Th2Zn [I4/mcm]
functional: PBEsol
atomic volume: 25.7 Å³/atom
experiment: volume = 27.33 Å³/atom (diffraction)

rock salt lead monotelluride [Fm-3m], +1.5% axial strain in the [001] direction
functional: PW91
ΔE vs. the undeformed cell: 2.345 meV per atom
uniaxial normal stress (compression negative): 1.449 GPa

Ba3HfTi2O9 [P4/mmm]
functional: PBE+U
calculated energy band gap: 1.99 eV

orthorhombic GeSiW [Amm2]
functional: r2SCAN
lattice parameter a: 9.257 angstrom
cell parameter along the b axis: 4.625 angstrom
lattice constant c: 7.984 angstrom
ρ: 11.06 g/cc
mean nearest-neighbour distance: 2.615 angstrom
d_min(Ge–first shell): 2.602 angstrom

orthorhombic GeO8Ti3 [Immm]
functional: PBEsol
average electron effective mass: 0.84 m₀

monoclinic ordered Na0.75Li0.25NbO3 [C2], -0.75% equibiaxial strain in (001)
functional: PBEsol
atomic volume: 13.3 Å³/atom

hexagonal Mo2CrN3 (molybdenum chromium nitride) [P-6m2]
functional: PET-OMat-S (machine-learned potential)
atomic volume: 9.6 Å³/atom

HgMnSSe [Cm]
functional: PBEsol
net magnetization: 0.00 μB per atom